Crystal & Space group & System & Functional & Result & observed \\
\hline
ordered LaAl0.5In0.5Ge0.5Si0.5 & No. 44 & -0.75% uniaxial deformation along [100] & PBEsol & density of states within about 0.2 eV of the Fermi level 0.282 states/eV per atom; energy relative to the unstrained cell 0.401 meV/atom; uniaxial stress, positive in tension -0.562 GPa & - \\
alpha-trisilicon tetranitride & No. 159 & - & PBE0@PBE & calculated band gap 6.87 eV & optical gap = 5.6 eV (powder, diffuse reflectance edge) \\